Calculated properties

With r²SCAN, we obtain for Al1 Ba1 Cu2 S4 (#121) (remark: doubtful) a ρ(300 K) of 128.8 micro-ohm cm.
Calculations on Ag2 Co1 In1 Pd1 (#156) (+2.4% (0001) biaxial strain) with PBEsol+SOC yield a theoretical energy band gap of 0.00 eV.
With LDA, we obtain for Mn4 S1 Se1 Te2 (#160) (remark: doubtful: it includes the strain energy of another functional's geometry) an enthalpy of formation of 0.20 eV per atom.
Calculations on KTaN2 (I-42d) with HISS yield a theoretical minimum direct energy gap of 4.234 eV. When KTaN2 (Pbca) is measured, the band gap is 2.5 eV (powder, diffuse reflectance).
Calculations on CeFeGe3 (I4mm) (-1% uniaxial strain along [001]) with EV93 (remark: doubtful: the average over energy may be far from the value at the Fermi level itself, and can even change the other way) yield a density of electronic states g(E) within roughly 0.2 eV on either side of the Fermi level of 1.042 states/eV per atom.
With evGW0@r2SCAN, we obtain for cadmium metatitanate (#161) (lattice fixed to that of MgTiO3) a theoretical minimum direct energy gap of 4.444 eV. Measurements on unstrained CdTiO3 (Pnma) find a band gap of 2.8 eV (powder, diffuse reflectance).
Calculations on TlMgInI2Br4 (C2) with PBEsol yield a mean atomic volume of 34.9 Å3/atom.
Calculations on Br4 Cl1 I1 Lu2 (#1) with PET-OMat-S+D3(BJ) (machine-learned potential) yield a B0 of 12 GPa.
With TPSS, we obtain for PdSe2 (P-3m1) (on the lattice of PdTe2) a density of electronic states g(E) within roughly 0.2 eV on either side of the Fermi level of 0.493 states/eV per atom and a Fermi velocity averaged over the Fermi surface of 3.760 10⁵ m/s.
With LDA, we obtain for Al1 Bi1 In4 P4 (#44) a density of electronic states g(E) within roughly 0.2 eV on either side of the Fermi level of 0.067 states/eV per atom.
With HSE06, we obtain for Bi1 Ga1 O3 (#8) (-1% (001) biaxial strain) a theoretical energy band gap of 3.37 eV.
With r²SCAN, we obtain for Sn1 Te2 Zn1 (#156) a CBM effective mass of 0.30 m₀.
Calculations on Al2S3 (C2/m) (-3% biaxial strain in the (001) plane) with rVV10 yield a lowest optical-branch frequency at the BZ center (negative for an imaginary mode) of 52.28 cm^-1.
Calculations on Ga1 Li2 (#63) (uniaxial strain ε = -2% along [010]) with PBEsol yield a theoretical energy band gap of 0.00 eV.
Calculations on Al2 Ga3 In1 N6 (#1) with PBEsol yield a mean atomic volume of 11.6 Å3/atom.
Calculations on Cd1 S2 Se1 Zn2 (#36) with SCAN (remark: doubtful: it includes the strain energy of another functional's geometry) yield an enthalpy of formation of -0.84 eV per atom.
Calculations on LaEu3Fe4C4 (I4mm) with PBEsol yield a magnetic moment of 1.79 μB per atom.
With PBEsol, we obtain for copper indium disulfide (#160) (remark: without LO-TO splitting) a highest phonon wavenumber at q = 0 (without LO–TO splitting) of 332 cm^-1. As measured, CuInS2 (I-42d) has a highest zone-centre phonon of 328 cm⁻¹ (infrared spectroscopy).
Calculations on Hf2 S1 Se2 Te1 (#156) (lattice fixed to that of Ge2SSe2Te) with rVV10 (remark: without LO-TO splitting) yield a highest phonon wavenumber at q = 0 (without LO–TO splitting) of 312 cm^-1.
With HISS+SOC, we obtain for TaNbCuNi (P4mm) a density of electronic states g(E) within roughly 0.2 eV on either side of the Fermi level of 0.342 states/eV per atom and a Fermi velocity averaged over the Fermi surface of 4.517 10⁵ m/s.
Calculations on herzenbergite (stannous sulfide) (-2.25% (001) biaxial strain) with MS1 (remark: doubtful: the cell may not be fully relaxed) yield an energy difference ΔE with respect to the unstrained lattice of 0.579 meV/atom and an average in-plane stress (tensile positive) of -0.675 GPa.
With PBEsol, we obtain for gallium(III) antimonide (#205) an enthalpy of formation of -0.04 eV per atom. In the lab, GaSb (F-43m) shows a formation enthalpy of -41.9 kJ/mol.
With PBEsol, we obtain for 4H-zinc monosulfide (+1.2% (0001) biaxial strain) a lowest optical-branch frequency at the BZ center (negative for an imaginary mode) of 53.79 cm^-1, a mean κ_lat (T = 300 K) of 30.53 W m⁻¹ K⁻¹, a lattice contribution to the thermal conductivity normal to the c axis at 300 K of 31.26 W m⁻¹ K⁻¹, a lattice thermal conductivity parallel to c (300 K) of 29.07 W m⁻¹ K⁻¹ and an average lattice thermal conductivity of the isotopically pure crystal at 300 K of 33.76 W m⁻¹ K⁻¹. In the lab, ZnS (cubic, F-43m) shows a thermal conductivity of 27 W/(m K) (single crystal, undoped). In the lab, unstrained ZnS (wurtzite, P63mc) shows a thermal conductivity of 27 W/(m K) (in the basal plane). In the lab, unstrained ZnS (zincblende, F-43m) shows a thermal conductivity of 0.26 W/(cm K) (300 K).
Calculations on MgAg2HfTe4 (I-42m) with PET-MAD-S 1.6 (machine-learned potential) yield a B0 of 42 GPa.
With v2-sregTM, we obtain for B2 Fe1 La2 Ni1 Rh4 (#139) a magnetic moment of 0.18 μB per atom.
Calculations on Ga2Si2S3O3 (P1) with optB88-vdW yield a hole effective mass mh* harmonically averaged over directions of 1.490 m₀.
With r²SCAN, we obtain for LaRhSi3 (Fmm2) a mean atomic volume of 18.0 Å3/atom.
Calculations on Al6 Fe1 Hf1 Os2 Ti2 (#44) with vdW-DF-cx (remark: doubtful: it includes the strain energy of another functional's geometry) yield an enthalpy of formation of -0.44 eV per atom.
With SevenNet-0 (machine-learned potential), we obtain for trinickel aluminide (#225) (remark: without LO-TO splitting) a highest phonon wavenumber at q = 0 (without LO–TO splitting) of 306 cm^-1.
With PBE0+SOC, we obtain for Ir1 Nb1 Pb1 (#216) a mean atomic volume of 20.4 Å3/atom.
With PBE0, we obtain for NaMgZnBO3Br2 (R3) a theoretical energy band gap of 6.04 eV.
Calculations on wurtzite boron monophosphide (-3.6% strain along the [0001] axis, no transverse cell relaxation) with QSGW yield a theoretical energy band gap of 1.87 eV. When unstrained BP (adamantine, F-43m) is measured, the band gap is 2.0 eV (300 K).